DFT results

r2SCAN+SOC run on tetragonal Ba2RuZnN (space group P4/mmm) finished: energy of formation = -0.3 eV/atom
DFT (r2SCAN) run on Cs2MnF6 (space group P-3m1) finished: volume = 18 Å³/atom
vdW-DF3-opt1 run on orthorhombic TiNb3Ga4 (space group Pmm2) finished: density of states within about 0.2 eV of the Fermi level = 0.408 states/eV per atom
rev-vdW-DF2 run on trigonal BiSF (space group P3m1) finished: shear modulus (Hill average) = 17.89 GPa, Young's modulus (Hill average) = 46.49 GPa, energy relative to the Pnma structure = 60.96 meV/atom, Poisson's ratio (Hill average) = 0.299
DFT (PBEsol) run on cubic SrGeBr6 (space group Fm-3m) (remark: without LO-TO splitting) finished: top optical phonon = 208 cm-1
hybrid DFT (HSE06) run on orthorhombic SnTe3 (space group Pmmn) finished: density of states within about 0.2 eV of the Fermi level = 0.474 states/eV per atom
MACE-MPA-0 (machine-learned potential) run on tetragonal Mn4Fe2GeSi (space group P-4m2) finished: lowest optical phonon at the zone centre (negative if imaginary) = 79.38 cm⁻¹
r2SCAN+SOC run on orthorhombic V11Mo (space group Immm) finished: density of states within about 0.4 eV of the Fermi level = 1.479 states/eV per atom
DFT (PBEsol) run on CoPd3 (space group P4/nmm) finished: elastic constant C13 = 175.7 GPa, elastic constant C33 = 268.7 GPa, elastic constant C44 = 94.59 GPa, largest spin moment on one atom = 1.885 μB, Poisson's ratio (Hill average) = 0.343, longitudinal speed of sound in a polycrystal = 5.160 km/s; vs experiment: CoPd3 (phase not stated): ordered moment = 2 μB (for Co, neutron diffraction)
PET-MAD-S 1.6 (machine-learned potential) run on Gd2S3-type Sc2O3 finished: volume = 10 Å³/atom; vs experiment: Sc2O3 (Ia-3): volume = 11.89 Å³/atom (296 K, diffraction)
PET-OMat-S (machine-learned potential) run on cubic RuBi2 (space group Fm-3m) finished: lowest optical phonon at the zone centre (negative if imaginary) = 102.8 cm⁻¹
PET-OMat-S (machine-learned potential) run on cubic VCo2Pb (space group Fm-3m) (remark: without LO-TO splitting) finished: top optical phonon = 185 cm-1
HSE06+D3(BJ) run on rhombohedral In3Te4 (space group R-3m), +3% uniaxial deformation along [0001] finished: calculated band gap = 0.0 eV
DFT (PBEsol) run on orthorhombic Cr2O (space group Pbcn), fixed Cr2N cell finished: elastic Debye temperature = 549.1 K
CHGNet 0.3.0 (machine-learned potential) run on rhombohedral BaSc2FeO6 (space group R-3) finished: lowest optical phonon at the zone centre (negative if imaginary) = -41.94 cm⁻¹
PET-OMat-S (machine-learned potential) run on MgCu4Sn-type MgLuNi4 finished: lowest optical phonon at the zone centre (negative if imaginary) = 130.4 cm⁻¹